Q: What does hybrid DFT (HSE06) give for a slab model of the (110) surface of Sr₃MgIn₂ (approx. thickness 9 Å, Cd instead of the outermost In)?
A: The calculated E_gap is 0.00 eV.

Q: What does vdW-DF3-opt2 give for HfTiO (P2/m)?
A: The calculated E_gap is 0.00 eV.

Q: What does hybrid DFT (HSE06) give for a (10-10) slab of MoVC₂ (P-3m1) (t_film = 12.4 Å)?
A: The calculated E_gap is 0.00 eV.

Q: What does HSEsol give for a (010) slab of Ba₄TeI₄ (C2/m) (t_film = 7.3 Å)?
A: The calculated E_gap is 0.00 eV.

Task: estimate the hybrid DFT (HSE06) result for a slab model of the (110) surface of HfCu₂In (approx. thickness 9 Å, Ni instead of the outermost Cu).
Answer: calculated E_gap 0.00 eV

Q: What does DFT (LDA) give for Zn₃Sb₂O₆ (P2₁/c)?
A: The calculated E_gap is 2.95 eV.

Task: estimate the hybrid DFT (HSE06) result for BaAs2P (C2/m).
Answer: calculated E_gap 0.99 eV

Task: estimate the r²SCAN+D3(BJ) result for H₃CdSBr₃ (P1).
Answer: calculated E_gap 2.97 eV

Task: estimate the hybrid DFT (HSE06) result for a (110) slab of MoAl₄ (I4/m) (t_film = 9.3 Å).
Answer: calculated E_gap 0.00 eV

Task: estimate the sX-LDA result for a (100) slab of RbNaS (P4/nmm) (t_film = 7.0 Å).
Answer: calculated E_gap 2.07 eV

Q: What does hybrid DFT (HSE06) give for CaNiPN (P4/nmm)?
A: The calculated E_gap is 0.00 eV.

Task: estimate the DFT (r2SCAN) result for a (110) slab of MgCuP (F-43m) (t_film = 4.1 Å).
Answer: calculated E_gap 0.57 eV

Q: What does hybrid DFT (HSE06) give for CsZn₂BO₃Cl₂ (R32)?
A: The calculated E_gap is 5.58 eV.

Q: What does r²SCAN+SOC give for a (11-20) slab of ordered Ta₁.₅Nb₀.₅CN (P-6m2) (t_film = 6.0 Å)?
A: The calculated E_gap is 0.00 eV.

Q: What does DFT (LDA) give for the (0001) surface of Cu3Si (P63/mmc) (4.1 Å film)?
A: The calculated E_gap is 0.00 eV.

Q: What does LAK give for Mn₂Co₂Ni₅ (C2/m)?
A: The calculated E_gap is 0.00 eV.

Task: estimate the DFT (r2SCAN) result for Cu4MnTeSe3 (Cm).
Answer: calculated E_gap 0.00 eV

Task: estimate the hybrid DFT (HSE06) result for the (10-10) surface of Sc2S3 (R-3c) (3.7 Å film).
Answer: calculated E_gap 3.50 eV
As measured, Sc2S3 (Fddd) has an optical gap of 2.53 eV (at an unstated temperature, by diffuse reflectance, on a powder).

Q: What does hybrid DFT (HSE06) give for a (110) slab of MoAl (Fd-3m) (t_film = 6.5 Å)?
A: The calculated E_gap is 0.00 eV.

Q: What does HISS give for a (010) slab of AgCu₅ (Amm2) (t_film = 6.6 Å)?
A: The calculated E_gap is 0.00 eV.

Task: estimate the DFT (r2SCAN) result for a slab model of the (110) surface of Cs₂CrF₆ (≈13-Å-thick layer).
Answer: calculated E_gap 0.47 eV

Q: What does r²SCAN+D3(BJ) give for a two-dimensional crystal of ordered GaSe₀.₅S₀.₅ (Pmn2₁) (1L)?
A: The calculated E_gap is 2.61 eV.

Task: estimate the DFT (PBEsol) result for a (101) slab of Zr₄TiZn (P4/mmm) (t_film = 12.0 Å).
Answer: calculated E_gap 0.00 eV

Task: estimate the HISS+SOC result for the (11-20) surface of Mg2Pb3S3Se2 (R3m) (6.0 Å film).
Answer: calculated E_gap 0.64 eV

Task: estimate the hybrid DFT (HSE06) result for FeCuAl (P4/nmm).
Answer: calculated E_gap 0.00 eV

Q: What does r²SCAN+rVV10 give for Au₅Ag₄Ge (P4/mmm)?
A: The calculated E_gap is 0.00 eV.

Task: estimate the hybrid DFT (HSE06) result for a (100) slab of TiCu₂ (Cmcm) (t_film = 3.9 Å).
Answer: calculated E_gap 0.00 eV

Task: estimate the hybrid DFT (HSE06) result for a (110) slab of Ag₅Te₂Se (C2/c) (t_film = 8.7 Å).
Answer: calculated E_gap 0.22 eV

Task: estimate the hybrid DFT (HSE06) result for a (100) slab of HfPdGa₂ (Pnma) (t_film = 9.8 Å).
Answer: calculated E_gap 0.00 eV

Q: What does DFT (r2SCAN) give for a (100) slab of TiV₃ (P4/nmm) (t_film = 6.0 Å)?
A: The calculated E_gap is 0.00 eV.

Task: estimate the HSE12s result for MnSi₂ (manganese disilicide) (I4/mmm).
Answer: calculated E_gap 0.00 eV

Task: estimate the hybrid DFT (HSE06) result for zinc-blende boron arsenide.
Answer: calculated E_gap 1.85 eV
Experimentally, BAs (F-43m) has a band gap of 1.82 eV (zincblende).